Computed values

PET-MAD-S 1.6 (machine-learned potential) gives ordered Hg0.6Zn0.4Te (space group R3m) a shear modulus (VRH average) of 15.76 GPa, a VRH Young's modulus of 41.99 GPa, an elastic stiffness c11 of 64.85 GPa, an elastic stiffness c12 of 29.60 GPa, an elastic stiffness c13 of 27.17 GPa and an elastic stiffness c33 of 79.23 GPa.
HSE06 gives La2RhAl4Ge2 (space group I4/mmm) a DOS within ~0.2 eV of E_F of 0.293 states/eV per atom.
r2SCAN gives Cu6Hf2ZrAs6 (space group P-31m) a unit-cell parameter a of 6.810 Å, a lattice constant c of 6.344 Å, a mass density of 8.337 g cm⁻³ and an average nearest-neighbor distance of 2.465 Å.
HSE06 predicts that cadmium hafnate (space group R-3) has a CBM effective mass of 0.43 m₀.
r2SCAN gives Ru5CoNi2 (space group I4/mmm) (under 16 GPa) a relative change in volume ΔV/V_0 of -4.929 %.
BEEF-vdW gives tetradymite Bi2Te2S (+2.25% [1-100]/[0001] shear strain) an energy relative to the unstrained structure of 0.388 meV atom⁻¹ and a σ_shear of 0.152 GPa.
PBEsol gives HgSiCl6 (space group R-3) a CBM effective mass of 0.43 m₀.
WC gives AuAg (space group I4_1/amd) (starting space group Fddd) a DOS within ~0.2 eV of E_F of 0.261 states/eV per atom, a Fermi velocity averaged over the Fermi surface of 12.20 10⁵ m/s and an E − E(I41/amd) of 0.000 meV atom⁻¹.
MS-PBEl predicts that Mg2Pd6B (space group Fm-3m) (under uniaxial strain of +3% in the [110] direction) has a volume per atom of 15 Å³/atom.
LAK predicts that Al4ZrGeO10 (space group Amm2) (remark: doubtful: it includes the strain energy of another functional's geometry) has a formation energy per atom of -3.1 eV/atom.
LAK gives Sr2MnNbO6 (space group Fm-3m) (Fm-3m starting geometry) a DOS within ~0.2 eV of E_F of 0.160 states/eV per atom, a spin polarization P close to the Fermi level of 100 % and a highest spin moment of any atom of 3.740 μ_B.
HSE06 gives LiSb3O8 (space group P2_1/c) a computed energy gap of 3.1 eV.
r2SCAN gives Y2Ni3MnGe4 (space group P-4m2) a formation energy per atom of -0.7 eV/atom.
r2SCAN gives bismuth antimonate (space group Cmmm) a volume per atom of 14 Å³/atom. When BiSbO4 (C2/c) is measured, the volume is 12.86 Å³/atom (293 K, diffraction).
HSE06 predicts that Zr2CrWTa4C8 (space group P-1) ((001) in-plane biaxial strain of +3%, no out-of-plane cell relaxation) has a computed energy gap of 0.0 eV.
r2SCAN predicts that LaCuSeSO8 (space group P3m1) has a volume per atom of 14 Å³/atom.